DFT results

Formula; Space group; Case; Functional; Remark; Result; measured
LiSbTe2; P-3m1; -; HSE06@PBE; -; calculated E_g (direct) 1.123 eV; -
Ni2CoSi6; Immm; -; PBE; -; average volume per atom 13.1 Å^3/atom; -
Tl2FBr; P4/mmm; -; LDA; -; bulk modulus 36 GPa; -
BiNb; I4_1md; biaxially strained by +0.8% in the (001) plane; PBE; -; lowest ω_opt(Γ) (< 0 if imaginary) 81.18 cm⁻¹; -
MgI2; P6_3/mmc; -; HSE06@PBE; -; calculated E_g 2.17 eV; -
ordered In0.5Al0.5P0.5Sb0.5; Pmm2; -2% uniaxial strain parallel to [001]; PBEsol; -; calculated E_g (direct) 0.341 eV; -
MgGeO2; Amm2; -; rev-vdW-DF2; -; harmonic average of the effective mass of holes over crystal directions 0.540 m₀; -
rock-salt VN; Fm-3m; -; LDA; without LO-TO splitting; highest phonon wavenumber at q = 0 (without LO–TO splitting) 420 cm⁻¹; -
Co4WTi; F-43m; (111) biaxial strain, ε_∥ = +2.25%, ε_⊥ = 0; MACE-MPA-0 (machine-learned potential); -; "strain energy per atom 17.01 meV per atom; direction-averaged in-plane stress σ_ip (positive for tension) 9.302 GPa"; -
VBiO4; Cmmm; same cell size and shape as BiNbO4; PBE; without LO-TO splitting; highest phonon wavenumber at q = 0 (without LO–TO splitting) 599 cm⁻¹; unstrained VBiO4 (monoclinic scheelite (clinobisvanite), C2/c): highest zone-centre phonon = 826 cm⁻¹ (powder, Raman spectroscopy)
GeSi3; P3m1; +2.4% biaxial strain in the (0001) plane, other dimensions held; PBEsol; -; "mean nearest-neighbour distance 2.397 Å; shortest Si nearest-neighbour distance 2.380 Å; first-shell Si bond distance (max.) 2.431 Å"; -
Pb2HfNbO6; P4/mmm; -3% uniaxial strain along [100], other dimensions held; LDA; -; "mean nearest-neighbour distance 2.148 Å; shortest Hf nearest-neighbour distance 1.961 Å; first-shell Hf bond distance (max.) 2.053 Å"; -